Li3Y3Pd2PtSi3 [Cm] (Cm order) was studied in PBEsol, where its average electron effective mass equals 0.81 mₑ.
Sr2PtAuAl12 [I4/mmm] was studied in PBEsol, where its E_form equals -0.40 eV/atom.
Cu5Ti [F-43m] (under uniaxial strain of +1% in the [110] direction) was studied in HSE06, where its calculated band gap equals 0.00 eV.
Within HSE06, Au2CTa2 [R-3m] is found to have a bulk modulus of 201 GPa.
Au4Ga3Sb3 [P3m1] was studied in r2SCAN, where its atomic volume equals 22.1 A^3/atom.
Within HSE06, Ba6O8Sn [Fm-3m] (+3% biaxial (001) strain at constant perpendicular cell length) is found to have a calculated band gap of 2.79 eV.
Cd2Pb2SSe2Te [Amm2] was studied in B1WC, where its calculated band gap equals 1.57 eV.
AlGaK4Li2P4 [I222] (pressure: 6 GPa) was studied in HSE06, where its atomic volume equals 20.1 A^3/atom.
Within HSEsol, AlCo2Cu2Ni [Imm2] is found to have a calculated band gap of 0.00 eV.
Al4As3Ga4P5 [Pmm2] was studied in GFN1-xTB (tight binding) (remark: without LO-TO splitting), where its maximum zone-center phonon frequency (no LO-TO splitting) equals 399 cm⁻¹.
Within r2SCAN+rVV10, Mo4SeTe7 [Cm] ((100) plane strained biaxially by -1.2%) is found to have a strain energy per atom of 3.924 meV per atom and a half-trace of the in-plane stress tensor (compression negative) of -2.005 GPa.
Within AM05, calcium stannate [R-3] is found to have an atomic volume of 13.7 A^3/atom. When it is measured, the volume is 13.29 Å³/atom (diffraction).
Within LDA, Sn2Pb3Se2Te3 [Imm2] (remark: doubtful: it includes the strain energy of another functional's geometry) is found to have an E_form of -0.37 eV/atom.
Within HSE06, CoCu2Al4 [C2/m] is found to have an atomic volume of 13.5 A^3/atom.
BaGa4O7 [Pmn2_1] ((001) plane strained biaxially by -1%) was studied in HSE06, where its first-shell O bond distance (max.) equals 1.890 Å.
Within MACE-MPA-0 (machine-learned potential), Hf2IrO8Ti [C2/m] is found to have an atomic volume of 11.9 A^3/atom.